1. WPtS3Te [P3m1], neutral S-on-Pt antisite, 24-atom cell, from the pure elements: PET-MAD-S 1.6 (machine-learned potential) (remark: doubtful: it includes the strain energy of another functional's geometry) formation enthalpy 1.75 eV
2. diamond-cubic Ge [Fd-3m]: r²SCAN isotropic aggregate VP 5.230 km s⁻¹, shear sound speed (polycrystalline) 3.229 km s⁻¹, Debye temperature from elastic wave velocities 373.7 K [experimental value: longitudinal speed of sound = 5.295 km/s (cubic, 0 K), transverse speed of sound = 3.1 km/s (293 K), Debye temperature = 374 K (pure)]
3. B2 RuAl [Pm-3m], (110) surface, 10.6 Å film: r2SCAN+D3(BJ)+SOC density of states within about 0.2 eV of the Fermi energy 0.932 states/eV per atom
4. ordered Ge0.125Si0.875 [R3m], neutral H at an interstitial site (H_i), 32-atom cell, Ge-rich: LDA formation enthalpy 1.31 eV
5. LiC [Immm], Mg replacing Li (Mg_Li), under -1.5% of biaxial strain in the (100) plane, 25% Mg: rSCAN calculated width of the largest electronic gap close to EF 2.985 eV, calculated energy of the lowest unoccupied state relative to the highest occupied state 0.000 eV
6. Al3PAs2 [P3m1], (11-20) surface plane, 4.0 Å film: PBE+D3 electron affinity χ 3.74 eV
7. scrutinyite-type SnO2, (001) surface plane, 13.1 Å film: GGA-PBE calculated lowest direct band-gap energy E_dir 0.541 eV [experimental value: SnO2 (Pbcn): band gap = 3.74 eV (film, optical transmission)]
8. epsilon-Cu3Sn [Pmmn], (100) surface plane, 8.5 Å film: LDA (remark: doubtful: it includes the strain energy of another functional's geometry) γ_surf 1.24 J/m²